First-principles data

HSE06 gives the neutral Ni vacancy (V_{Ni}) in alpha-K3NiO2 (24-atom cell) (remark: doubtful: the run may have ended in a false, metastable or unconverged electronic or spin state) a computed maximum gap around the Fermi energy of 1.431 eV, a computed E_gap (HOMO-LUMO) of 0.000 eV and a maximum local spin moment of 1.203 μ_B.
HISS predicts that C substituting for Al (C_{Al}) (4-fold site) in Ca2Al2O5 [Ima2] (1 in 8) has a computed maximum gap around the Fermi energy of 3.455 eV, a computed E_gap (HOMO-LUMO) of 3.455 eV, a total spin magnetic moment of the cell of 1 μ_B and a maximum local spin moment of 0.263 μ_B.
HSE06 predicts that Hf substituting for Ir (Hf_{Ir}) in IrN2 [P2_1/c] (1 in 16) has a computed maximum gap around the Fermi energy of 0.690 eV and a computed E_gap (HOMO-LUMO) of 0.000 eV.
GGA-PBEsol gives Ru substituting for Al in delafossite AgAlO2 [R-3m] (1 in 7) (remark: doubtful) a computed maximum gap around the Fermi energy of 0.419 eV. As measured, undoped AgAlO2 (R-3m) has an optical gap of 3.6 eV (powder, diffuse reflectance).
HSE06+D3(BJ) predicts that tetradymite-type Sb2SeTe2 has a computed maximum gap around the Fermi energy of 0.429 eV and a computed E_gap (HOMO-LUMO) of 0.429 eV. When it is measured, the band gap is 0.34 eV (296 K, optical transmission).
HSE06+SOC gives Si substituting for Se (Si_{Se}) in B4 MgSe (1 in 36) a computed maximum gap around the Fermi energy of 0.947 eV, a total spin magnetic moment of the cell of 1.998 μ_B, a maximum local spin moment of 0.424 μ_B and a maximum on-site orbital magnetic moment (absolute value) of 0.197 μ_B. In the lab, undoped MgSe (zincblende, F-43m) shows a band gap of 4.0 eV.
HSE12s predicts that neutral As on the P site (As_{P}) (next to 3 Al and 1 In) in In5Al3P3As5 [Pm] (32-atom cell) has a computed maximum gap around the Fermi energy of 1.601 eV and a computed E_gap (HOMO-LUMO) of 1.601 eV.
r2SCAN+rVV10 predicts that Ta substituting for Cr (Ta_{Cr}) (site 3 of 3) in Ba5Cr5O14 [P-3m1] (1 in 5) (remark: not the ground state) has a computed maximum gap around the Fermi energy of 1.347 eV and a computed E_gap (HOMO-LUMO) of 1.347 eV.
rev-vdW-DF2 predicts that NaLiTe [P-62m] has a computed maximum gap around the Fermi energy of 2.223 eV and a computed E_gap (HOMO-LUMO) of 2.223 eV.
HSE06 gives As substituting for S (As_{S}) in Li2BaSiSSe3 [Cm] (1 in 8) a computed maximum gap around the Fermi energy of 1.522 eV, a computed E_gap (HOMO-LUMO) of 1.023 eV, a total spin magnetic moment of the cell of 1 μ_B and a maximum local spin moment of 0.348 μ_B.
EV93 predicts that Se substituting for Ge (Se_{Ge}) (site 2 of 2) in Ag4CdGe2S7 [Cc] (1 in 4) has a computed maximum gap around the Fermi energy of 1.079 eV and a computed E_gap (HOMO-LUMO) of 1.079 eV.
r2SCAN+rVV10 predicts that Br substituting for I (Br_{I}) (site 2 of 3) in Ta3TeI7 [P6_3mc] (1 in 28) has a computed maximum gap around the Fermi energy of 0.710 eV and a computed E_gap (HOMO-LUMO) of 0.710 eV.